First-principles data

TiZn₂Si (titanium zinc silicide) [C2/m] was studied in HSE12+SOC, where its volume equals 14.2 Å³ per atom.
Within DFT-LDA, CsLaHgBr₆ (cesium lanthanum mercury bromide) [P312] (at 1 GPa) is found to have a volume of 35.9 Å³ per atom.
Within DFT (PBEsol), Zn₆HgS₆Se [R3m] is found to have a volume of 20.4 Å³ per atom.
zinc hexafluorostannate [R3̄] was studied in r2SCAN meta-GGA, where its volume equals 11.2 Å³ per atom.
LuPdSi [P63/mmc] was studied in PET-MAD-S 1.6 (machine-learned potential), where its volume equals 18.1 Å³ per atom.
Mo₄SiGe [I422] was studied in r2SCAN meta-GGA, where its volume equals 14.8 Å³ per atom.
Within MS1, barium antimonate [P4/mmm] (biaxial ε∥ = +1%, (001) plane) is found to have a volume of 14.5 Å³ per atom. Measurements on unstrained BaSb2O6 (P-31m) find a volume of 15.59 Å³/atom (294 K, diffraction).
Au₂GaAlSe₄ (gold gallium aluminum selenide) [I4̄2m] was studied in DFT (PBEsol), where its volume equals 24.1 Å³ per atom.
Within r2SCAN meta-GGA, LaZrCo2Ge2 [P-3m1] is found to have a volume of 18.4 Å³ per atom.
IrSbP [P2₁/c] (biaxial ε∥ = -3%, (001) plane) was studied in DFT (PBEsol), where its volume equals 17.6 Å³ per atom.
ZrNb₂WP₄ (zirconium niobium tungsten phosphide) [Pmm2] was studied in PET-OMat-S (machine-learned potential), where its volume equals 16.3 Å³ per atom.
bcc SeF6 [Im-3m] was studied in PET-MAD-S 1.6+D3(BJ) (machine-learned potential), where its volume equals 14.9 Å³ per atom.